Formula	Symmetry	Case	Functional	Remark	Result
Ra₂CdO₃	Pnma	-	HSE06 hybrid DFT	-	computed band gap 2.79 eV
Cd₂SF₂	P3̄m1	-	r2SCAN+rVV10	-	volume 15.8 Å³/atom
(0 0 1)-oriented Cu₂AuBe₂ surface	I4/mmm	sites: 2	the study of adsorption in the RPA (on RPBE's orbitals and structures)	-	energy of CO on one atom less that at its best other site, in the RPA -0.24 eV
lanthanum oxytelluride (La₂O₂Te)	Amm2	-	r2SCAN meta-GGA	-	net magnetic moment 0.00 μB/atom
Ba5CuO(PO4)3	P63/m	-	HSE06 hybrid DFT	-	volume 16.1 Å³/atom
Ca3YbLu2Nb2O12	P1	-	r2SCAN meta-GGA	-	volume 12.8 Å³/atom
Cu₂ZnGeTeS₃	Cm	-	HSE06 hybrid DFT	-	computed least direct gap 1.22 eV; computed band gap with spin-orbit coupling 1.19 eV; density 4.87 g/cm³; energy above competing phases 45 meV/atom
Zn₈Ge₃SiO₁₆	P4̄	-	r2SCAN meta-GGA	-	density 5.13 g/cm³; energy above competing phases 18 meV/atom; cohesive energy 4.49 eV/atom
YAl₂N₃	Cmc2₁	-	HSE06 hybrid DFT	-	computed least direct gap 3.55 eV; computed band gap with spin-orbit coupling 3.38 eV
CdZn₁₅Ge₁₅Sb₃₂Po	P4̄	-	HSEsol	-	density 5.73 g/cm³; energy above competing phases 50 meV/atom
ZnMoO4	P-1	-	r2SCAN meta-GGA	-	electronic permittivity by r2SCAN 3.55
Pd2IrTe3	Pnma	(010) surface	r2SCAN meta-GGA	perhaps lowered by a distortion	surface energy 0.50 J/m2
Rb₂Y₃BO₄N₂	R3̄m	-	PBEsol ΔSCF, scaled to measurement	-	estimated energy of Ce³⁺'s lowest 4f-5d absorption 2.40 eV
CsPt₂Te₃	R3̄m	-	r2SCAN+rVV10	-	net magnetic moment 0.00 μB/atom
Lu₂YC	R3̄m	-	r2SCAN+D4	-	density 7.98 g/cm³; energy above competing phases 8 meV/atom; states at Fermi level 0.45 per eV per atom
(1 0 5)-oriented Fe₂RhAl₂ surface	I4/mmm	-	r2SCAN meta-GGA	-	work function 4.72 eV